First-principles data

| crystal | symmetry | system | expt. | theory | remark | result |
|---|---|---|---|---|---|---|
| tetragonal BaTiO$_3$ | - | based on the r2SCAN crystal structure | band gap = 3.25 eV | r2SCAN0 | - | calculated energy band gap 4.36 eV |
| hexagonal perovskite Ba$_5$Ta$_4$O$_{15}$ | - | - | - | DFT-PBEsol | of the electrons alone, at long wavelengths | refractive index (RI) 2.20; optical anisotropy Δn 0.115 |
| B20 FeGe | P213 | - | - | revPBE | - | enthalpy of formation -0.05 eV/atom |
| LaPt | Cmcm, no. 63 | - | a = 3.974, b = 11.037, c = 4.558 Å (on the paper's own axes) | vdW-DF-cx | - | unit-cell parameter a 3.930 Å; cell length b 11.012 Å; lattice parameter c 4.520 Å |